crystal & space group & case & method & remark & result & observed \\
\hline
hexagonal lithium peroxide & P-62m & at a pressure of 9 GPa & M11 & - & calculated smallest direct gap 11.22 eV & LiO (P63/mmc) at ambient pressure: optical gap = 3.0 eV (powder, 295 K, UV/Vis diffuse reflectance) \\
orthorhombic hafnium lead oxide Hf$_{3}$PbO$_{8}$ & Immm & (001) in-plane biaxial strain of -1% & r2SCAN meta-GGA & - & calculated smallest direct gap 2.123 eV & - \\
Cd2MgZn3Se6 & P1 & on the lattice of Cd2MgZn3S6 & r²SCAN+D3(BJ) & - & calculated smallest direct gap 2.244 eV & - \\
trigonal gallium aluminum nitride GaAl$_{3}$N$_{4}$ & P3m1 & uniaxial strain ε = +2.4% along [0001] & DFT (PBEsol) & - & calculated smallest direct gap 3.052 eV & Al0.75Ga0.25N (alloy, wurtzite, P63mc): band gap = 5.25 eV (film, 300 K, deep-UV photoluminescence) \\
orthorhombic strontium hafnate & Cmcm & biaxially strained by +2% in the (001) plane, cell otherwise fixed & TASK & - & calculated smallest direct gap 5.348 eV & SrHfO3 (Pnma): band gap = 6.1 eV (film, spectroscopic ellipsometry) \\
hexagonal indium aluminum arsenide In$_{2}$AlAs$_{3}$ & P6$_{3}$mc & - & GW (G0W0 from r²SCAN) & - & calculated smallest direct gap 1.070 eV & - \\
orthorhombic SiS2 & Ibam & +3.6% shear strain between [100] and [010] & DFT-LDA & - & calculated smallest direct gap 2.898 eV & - \\
rhombohedral thorium osmium hydride ThOsH$_{6}$ & R-3m & at a pressure of 6 GPa & PBEsol0 & - & calculated smallest direct gap 4.406 eV & - \\
cubic Cs$_{2}$TiTeO$_{6}$ & Fm-3m & - & mBJ & - & calculated smallest direct gap 1.269 eV & - \\
cubic magnesium hafnium oxide Mg$_{6}$HfO$_{8}$ & Fm-3m & - & DD-RSH-CAM+SOC & - & calculated smallest direct gap 8.205 eV & - \\
rhombohedral Sc$_{3}$In$_{3}$BN$_{7}$ & R3m & - & HSE06 hybrid DFT & doubtful: the step to a band edge, which was taken from another method's bands, may not hold here & calculated smallest direct gap 1.623 eV & - \\
CsRbK2I4 & P2/m & - & HSE06 hybrid DFT & - & calculated smallest direct gap 4.796 eV & - \\
tetragonal beryllium magnesium sulfide BeMg$_{3}$S$_{4}$ & I-42m & - & B3LYP+SOC & - & calculated smallest direct gap 5.075 eV & - \\
tetragonal lead cadmium selenide Pb$_{6}$CdSe$_{7}$ & I4/mmm & - & LC-ωPBE & - & calculated smallest direct gap 4.768 eV & - \\
tetragonal yttrium oxyfluoride & P4/nmm & - & HSE06 hybrid DFT & - & calculated smallest direct gap 6.880 eV & YOF (R-3m): band gap = 7.2 eV (powder) \\
orthorhombic indium gallium aluminum arsenide In$_{2}$GaAl$_{2}$As$_{5}$ & Imm2 & - & HSE06 hybrid DFT & - & calculated smallest direct gap 1.372 eV & - \\
rhombohedral barium gold antimonide Ba$_{2}$AuSb & R-3m & - & HSE06 hybrid DFT & - & calculated smallest direct gap 1.360 eV & - \\
triclinic Zn$_{4}$Sn$_{3}$GeN$_{8}$ & P1 & at a pressure of 5 GPa & HSE06 hybrid DFT & - & calculated smallest direct gap 1.891 eV & - \\
tetragonal lutetium silver gallium sulfide LuAg$_{2}$GaS$_{4}$ & I-4 & - & optB88-vdW+U & - & calculated smallest direct gap 1.672 eV & - \\
tetragonal aluminum arsenate & I4$_{1}$/amd & - & DD-RSH-CAM & - & calculated smallest direct gap 6.927 eV & - \\
rhombohedral aluminum monoxycarbide & R-3m & (10-10) in-plane biaxial strain of +0.75% & mBJ & - & calculated smallest direct gap 1.598 eV & - \\
triclinic WSeCl$_{4}$ & P-1 & - & HSE06+D3(BJ) & - & calculated smallest direct gap 2.288 eV; G$_{H}$ 7.16 GPa; Hill Young's modulus E$_{H}$ 17.84 GPa; Poisson's ratio (Voigt–Reuss–Hill average) 0.245 & - \\
half-Heusler LiZnAs & F-43m & +2% uniaxial strain along [110] & WC & - & calculated smallest direct gap 0.507 eV & unstrained LiZnAs (F-43m): band gap = 1.51 eV \\
tetragonal cesium thallium bromide Cs$_{4}$TlBr$_{5}$ & I4 & (001) in-plane biaxial strain of -0.5% & HLE16 & - & calculated smallest direct gap 5.396 eV & - \\